{"formula": "AuPt5", "sg": "P4/mmm", "xc": "RPA@r2SCAN", "formation energy [eV atom⁻¹]": 0.0}
{"formula": "ZrHfSe2Te2", "sg": "P-3m1", "xc": "optB88-vdW", "electronic density of states near the Fermi level (within about 0.2 eV) [states/eV per atom]": 0.271, "arithmetic mean of the Voigt and Reuss shear moduli [GPa]": 20.09, "polycrystalline Young's modulus (Hill) [GPa]": 49.61, "elastic stiffness constant C11 [GPa]": 90.29, "elastic stiffness constant C12 [GPa]": 19.09, "elastic stiffness constant C13 [GPa]": 11.86}
{"formula": "C7Si", "sg": "R3m", "xc": "HSE06", "theoretical VBM–CBM gap [eV]": 2.0}
{"formula": "In2N", "sg": "P63mc", "case": "keeping the Sc2N lattice", "xc": "HSE06", "lowest ω_opt(Γ) (< 0 if imaginary) [cm⁻¹]": 29.46}
{"formula": "AuAgSr2O4", "sg": "C2/m", "xc": "HSE06", "theoretical VBM–CBM gap [eV]": 1.9}
{"formula": "anatase-type ZrO2", "sg": "I41/amd", "case": "+1.2% biaxial strain in the (110) plane", "xc": "PBEsol", "ΔE vs. the undeformed cell [meV/atom]": 1.988, "average in-plane normal stress (+ tensile, − compressive) [GPa]": 2.010}
{"formula": "ZnMg3O4", "sg": "P3m1", "case": "+0.75% isotropic strain within the (0001) plane", "xc": "PBEsol", "remark": "without LO-TO splitting", "ω_max(Γ) [cm⁻¹]": 633}
{"formula": "Co2Mo", "sg": "Fd-3m", "xc": "MS0", "electronic density of states near the Fermi level (within about 0.2 eV) [states/eV per atom]": 1.009, "electron spin polarization in an energy window around EF [%]": 11.51, "maximum site-projected spin moment [Bohr magnetons]": 1.636}
{"formula": "PbSi2CGe2", "sg": "Imm2", "xc": "BEEF-vdW", "mean atomic volume [Å³ per atom]": 23}
{"formula": "ZrSi2-type HfSi2", "case": "at 4 gigapascals", "xc": "MACE-MPA-0 (machine-learned potential)", "mean atomic volume [Å³ per atom]": 16, "measured": "HfSi2 (Cmcm) at ambient pressure: volume = 16.23 Å³/atom (diffraction)"}
{"formula": "Co2LaGe2", "sg": "I4/mmm", "xc": "r2SCAN", "mean atomic volume [Å³ per atom]": 17}
{"formula": "VNi6Bi", "sg": "P4/mmm", "case": "-3% biaxial strain in the (001) plane", "xc": "HSE06", "electronic density of states near the Fermi level (within about 0.2 eV) [states/eV per atom]": 0.469, "ΔE vs. the undeformed cell [meV/atom]": 18.21, "average in-plane normal stress (+ tensile, − compressive) [GPa]": -8.740}
{"formula": "AuZrGe2", "sg": "P4/nmm", "xc": "LDA", "formation energy [eV atom⁻¹]": -0.5}
{"formula": "BiAgOSe", "sg": "P4/nmm", "xc": "r2SCAN", "lowest ω_opt(Γ) (< 0 if imaginary) [cm⁻¹]": 20.73}
{"formula": "InAgCuTlCl6", "sg": "R3", "xc": "LDA", "formation energy [eV atom⁻¹]": -0.9}
{"formula": "GaMn2C", "sg": "P63/mmc", "case": "keeping the Mo2GaC lattice", "xc": "rSCAN", "net magnetic moment μ [μB per atom]": 1.4}
{"formula": "Cu2BaSi2N", "sg": "I4/mmm", "xc": "HSE06", "mean atomic volume [Å³ per atom]": 17}
{"formula": "CdMnSe2", "sg": "R-3m", "xc": "PBEsol", "net magnetic moment μ [μB per atom]": 0.6}
{"formula": "MoSi", "sg": "Cmcm", "xc": "mBEEF", "electronic density of states near the Fermi level (within about 0.2 eV) [states/eV per atom]": 0.399, "average electron speed at the Fermi level [10⁵ m/s]": 3.558}
{"formula": "NbW4", "sg": "I4/m", "xc": "HSE06", "mean atomic volume [Å³ per atom]": 16}
{"formula": "cubic ZrBaO3", "sg": "Pm-3m", "case": "uniaxially strained by +1% along [001]", "xc": "LDA", "theoretical VBM–CBM gap [eV]": 3.1, "measured": "unstrained ZrBaO3 (Pm-3m): band gap = 5.1 eV (powder, UV-vis diffuse reflectance)"}
{"formula": "AlNb2Sb3", "sg": "P-4m2", "xc": "TASK", "electronic density of states near the Fermi level (within about 0.2 eV) [states/eV per atom]": 0.182}
{"formula": "PbCs2Br4", "sg": "C2/m", "case": "-2% isotropic strain within the (010) plane", "xc": "TM", "theoretical minimum direct energy gap [eV]": 3.018}
{"formula": "CrPb4", "sg": "Im-3m", "xc": "HSE06", "remark": "not the ground state", "theoretical VBM–CBM gap [eV]": 0.0}
{"formula": "Ni2Ta", "sg": "Fd-3m", "xc": "r2SCAN", "electronic density of states near the Fermi level (within about 0.2 eV) [states/eV per atom]": 1.397}
{"formula": "GaIr3", "sg": "I4/mcm", "xc": "PBEsol", "bulk modulus K [GPa]": 308}
{"formula": "B2Al5As4Sb3", "sg": "R3m", "xc": "PBEsol", "lowest ω_opt(Γ) (< 0 if imaginary) [cm⁻¹]": 34.65}
{"formula": "Cu8Ag", "sg": "I4/mmm", "case": "(001) plane strained biaxially by +2.4%, remaining dimensions unchanged", "xc": "BEEF-vdW", "ΔE vs. the undeformed cell [meV/atom]": 9.809, "average in-plane normal stress (+ tensile, − compressive) [GPa]": 5.002}
{"formula": "h-MgO", "sg": "P63/mmc", "case": "+1.5% biaxial strain in the (11-20) plane, other dimensions held", "xc": "mBJ", "theoretical VBM–CBM gap [eV]": 5.6, "measured": "unstrained MgO (rocksalt, Fm-3m): band gap = 7.67 eV (direct)"}
{"formula": "NiAuHf2", "sg": "Amm2", "xc": "HSE12s", "electronic density of states near the Fermi level (within about 0.2 eV) [states/eV per atom]": 0.607, "average electron speed at the Fermi level [10⁵ m/s]": 3.527}
{"formula": "Al2Os2LaB", "sg": "P4/mmm", "xc": "BLYP", "formation energy [eV atom⁻¹]": -0.6}
{"formula": "CrFeCoPb", "sg": "F-43m", "xc": "PBEsol+SOC", "electronic density of states near the Fermi level (within about 0.2 eV) [states/eV per atom]": 0.951, "maximum site-projected spin moment [Bohr magnetons]": 2.383, "maximum absolute site-resolved orbital moment m_orb [Bohr magnetons]": 0.057}